Computed values

FeCu7 [I4/mmm] | GGA-PBEsol | lowest zone-center optical phonon frequency (negative if imaginary) 134.4 1/cm
Fe4SnC2Se [P-6m2], on the lattice of V4SnC2Se | rMS-RPBEl | magnetic moment per atom 0.7 Bohr magnetons per atom
NbZrN2 [P-6m2] | MS-PBEl | calculated VBM–CBM gap 0.0 eV
LaPd5Al4 [P4/mmm] | PET-OMat-S (machine-learned potential) | lowest zone-center optical phonon frequency (negative if imaginary) 47.91 1/cm
rock-salt GaN [Fm-3m] | r2SCAN+SOC | average volume per atom 9 Å3/atom [measured: GaN (P63mc): volume = 11.52 Å³/atom (diffraction)]
ordered Zr2ZnIn0.25Ga0.75 [Immm], (010) biaxial strain, ε∥ = -4.5%, ε⊥ = 0 | PET-OMAD-S (machine-learned potential) | strain energy Es 55.68 meV/atom | mean in-plane stress σ∥ (positive = tensile) -11.99 GPa
Fe4Pt3Ni [Pmmm] | GAM | average volume per atom 14 Å3/atom
In2Ga2SSe3 [Pm], -3.6% biaxial strain in the (001) plane, other dimensions held | r2SCAN+D3(BJ) | hole effective mass mh* harmonically averaged over directions 0.347 mₑ | strain energy Es 25.72 meV/atom | mean in-plane stress σ∥ (positive = tensile) -4.616 GPa
ordered Sn0.5Si3.5C [Imm2] | rMS-RPBEl | formation energy per atom 0.3 eV atom⁻¹
TiAgAl3 [P3m1] | HSE (remark: doubtful: it includes the strain energy of another functional's geometry) | formation energy per atom 0.0 eV atom⁻¹
CdZn4S2Se3 [I-4m2] | GGA-PBEsol | average volume per atom 22 Å3/atom
Mg2CdZn4O7 [R3m] | r²SCAN | average electron effective mass 0.24 mₑ
Ti2Mo2Ru [I4/mmm], +2.4% uniaxial strain along [100] | r²SCAN | average volume per atom 15 Å3/atom
LiBa2CuAs2 [P-6m2] | PET-OMAD-S (machine-learned potential) | elastic constant C44 30.47 GPa | ν (Hill average) 0.231 | polycrystalline longitudinal sound velocity 3.953 km s⁻¹ | polycrystalline shear wave velocity 2.338 km s⁻¹ | ΘD (elastic) 263.0 K
AuSnSb [F-43m] | TASK | average band velocity magnitude at EF 6.668 10⁵ m/s
PtCu15 [P-6m2] | EAM (force field) | elastic constant C44 31.85 GPa | ν (Hill average) 0.328 | polycrystalline longitudinal sound velocity 4.283 km s⁻¹ | polycrystalline shear wave velocity 2.167 km s⁻¹ | ΘD (elastic) 316.9 K